We ran r²SCAN on the (100) rutile GeO2 surface (4.4 Å slab) and found that its mean distance to the nearest neighbour is 1.816 Å, its distance between the film's outermost nuclei is 4.101 Å and its shortest distance between two atoms is 1.813 Å.
We ran HSE on a neutral lithium-on-niobium antisite (site 3 of 3) in LiNb4O6 (Pmmm) (33 atoms per supercell, pure elements as reference) (remark: doubtful: it includes the strain energy of another functional's geometry) and found that its defect formation energy is 1.22 eV.
We ran GGA-PBEsol on BaEr2NiO5 (Immm) and found that its lattice constant a is 3.699 Å, its lattice constant b is 5.690 Å, its lattice constant c is 11.15 Å, its density is 8.639 g/cm³, its mean distance to the nearest neighbour is 2.167 Å and its shortest distance between two atoms is 1.850 Å. In experiments on it, a = 3.747, b = 5.737, c = 11.283 Å (294 K, diffraction, on the paper's own axes).
When the (100) LaPdGe2Si surface (I4mm) (8.9 Å slab) is calculated with GGA-PBEsol, the surface energy is 1.00 J/m2.